First-principles data

Q: What does rev-vdW-DF2 give for ordered KSn0.5Ge0.5F3 [R3, No. 146]?
A: The computed VBM–CBM gap is 3.79 eV.

Task: estimate the r²SCAN+U result for Cr7O12 [P312].
Answer: computed VBM–CBM gap 0.00 eV

Q: What does HSE06 hybrid DFT give for ZnHgGeS4 [Pc, No. 7]?
A: The computed VBM–CBM gap is 2.74 eV.

Task: estimate the HSE06 hybrid DFT result for LiAsF4 [C2, No. 5].
Answer: computed VBM–CBM gap 6.57 eV

Q: What does HSE06 hybrid DFT give for BiLuF6 [P-6, No. 174]?
A: The computed VBM–CBM gap is 6.82 eV.

Q: What does r2SCAN meta-GGA give for RhPdKF6 [Pmmm, No. 47]?
A: The computed VBM–CBM gap is 0.27 eV.

Task: estimate the r²SCAN+D4 result for AgCNO [Cmcm, No. 63].
Answer: computed VBM–CBM gap 2.34 eV
Experimentally, it has an optical gap of 4.0 eV (optical).

Q: What does HSE06 hybrid DFT give for Ca2BN2Cl [R-3m]?
A: The computed VBM–CBM gap is 4.22 eV.
When Ca2BN2Cl (Pnma) is measured, the band gap is 3.99 eV (powder, diffuse reflectance).

Q: What does r²SCAN+rVV10 give for ScAgSe2 [P2_12_12_1, No. 19]?
A: The computed VBM–CBM gap is 1.02 eV.

Q: What does HSE06 hybrid DFT give for Lu3SeSF5 [P6_3mc, No. 186]?
A: The computed VBM–CBM gap is 3.57 eV.

Q: What does HSE06 hybrid DFT give for LaTh2PS4 [Pmc21]?
A: The computed VBM–CBM gap is 0.80 eV.

Task: estimate the HSE06 hybrid DFT result for ErRbS2 [R-3m, No. 166] (remark: 4f levels left out).
Answer: computed VBM–CBM gap 3.14 eV

Q: What does HSE06 hybrid DFT give for CuCoSe2Br4 [Cc]?
A: The computed VBM–CBM gap is 1.00 eV.

Q: What does r2SCAN meta-GGA give for Fe4LuGd [R-3m, No. 166]?
A: The computed VBM–CBM gap is 0.00 eV.

Q: What does r²SCANh give for cubic Pb2ScNbO6 [Fm-3m]?
A: The computed VBM–CBM gap is 3.70 eV.
Measurements on Pb2ScNbO6 (alloy, Pm-3m) find a band gap of 3.2 eV (optical absorption edge).

Q: What does GGA-PBE give for ordered Hf0.75Zr0.25N [P-6m2, No. 187]?
A: The computed VBM–CBM gap is 0.00 eV.

Task: estimate the DD-r²SCANH result for LiMgAlF6 [P312].
Answer: computed VBM–CBM gap 14.47 eV

Task: estimate the HSE06 hybrid DFT result for Sc2TlAsSe2 [P-3m1, No. 164].
Answer: computed VBM–CBM gap 0.28 eV

Task: estimate the GGA-PBE result for AlWTa [P3m1, No. 156].
Answer: computed VBM–CBM gap 0.00 eV

Q: What does GGA-PBE give for perovskite NiLiH3?
A: The computed VBM–CBM gap is 0.00 eV.

Q: What does r²SCAN+rVV10 give for PbBiAsTe [R3m]?
A: The computed VBM–CBM gap is 0.23 eV.

Q: What does HSE06+D3 give for PdCu2I4 [I4/m, No. 87]?
A: The computed VBM–CBM gap is 1.49 eV.

Task: estimate the HSE06 hybrid DFT result for ordered ZrI0.5Br0.5Cl [P-1, No. 2].
Answer: computed VBM–CBM gap 0.70 eV

Task: estimate the r2SCAN meta-GGA result for Pb3La2Ca3 [P6_3/mcm, No. 193].
Answer: computed VBM–CBM gap 0.00 eV

Q: What does r²SCAN0 give for ordered Cs0.5Li0.5F [Ima2, No. 46]?
A: The computed VBM–CBM gap is 9.79 eV.

Q: What does HSE06 hybrid DFT give for VCu2NaSe4 [P1, No. 1]?
A: The computed VBM–CBM gap is 1.60 eV.

Task: estimate the HSE06 hybrid DFT result for PbIBr (lead bromide iodide) [Pnma, No. 62].
Answer: computed VBM–CBM gap 3.26 eV

Task: estimate the HSE06 hybrid DFT result for MgNaSb [F-43m, No. 216].
Answer: computed VBM–CBM gap 1.84 eV

Task: estimate the HSE06 hybrid DFT result for Fr2TeAt6 [Fm-3m].
Answer: computed VBM–CBM gap 1.16 eV

Q: What does r2SCAN meta-GGA give for Hf2Zr2Al3 [P6/mmm]?
A: The computed VBM–CBM gap is 0.00 eV.

Q: What does HSE06 hybrid DFT give for HgIn2Se4 [I-4]?
A: The computed VBM–CBM gap is 1.46 eV.
In experiments on it, the band gap is 1.45 eV.

Q: What does HSE06 hybrid DFT give for TcTaTe4 [Pmmn, No. 59]?
A: The computed VBM–CBM gap is 0.76 eV.